Computed values

| formula | symmetry | system | method | remark | result | lab value |
|---|---|---|---|---|---|---|
| YSc2AlN4 | No. 8 | - | PET-OMat-S (machine-learned potential) | - | formation enthalpy -1.61 eV per atom | - |
| Ga4Al3P4As3 | No. 160 | - | PET-OMAD-S (machine-learned potential) | - | formation enthalpy -0.41 eV per atom | - |
| TaNbW6 | No. 38 | - | r2SCAN | - | cell volume per atom 16.4 Å³ per atom | - |
| Y2CuGe6 | No. 38 | -1% strain applied along the [010] axis | r2SCAN | - | a 4.102 Å; cell parameter along the b axis 3.964 Å; c 21.38 Å; mass per unit volume 6.471 g/cc; average distance from each atom to its closest neighbor 2.541 Å; shortest Ge–neighbor distance in the first coordination shell 2.312 Å | Y2CuGe6 (Amm2): a = 4.107, b = 3.995, c = 20.937 Å (polycrystal, powder X-ray diffraction, on the paper's own axes) |
| In2Ga2PSb3 | No. 156 | under 2 GPa pressure | OFR2 | - | cell volume per atom 28.1 Å³ per atom | - |
| NaAgI6 | No. 2 | +0.75% equibiaxial strain in (001) | HSE06 | doubtful | hole effective mass (harmonic mean over directions) 0.488 mₑ | - |
| Mg2SbN3 | No. 15 | - | PBEsol+SOC | - | calculated minimum vertical band gap 1.363 eV | - |
| FeCoPd6 | P4/mmm | at 10 GPa | PBEsol | - | relative volume change -4.338 % | - |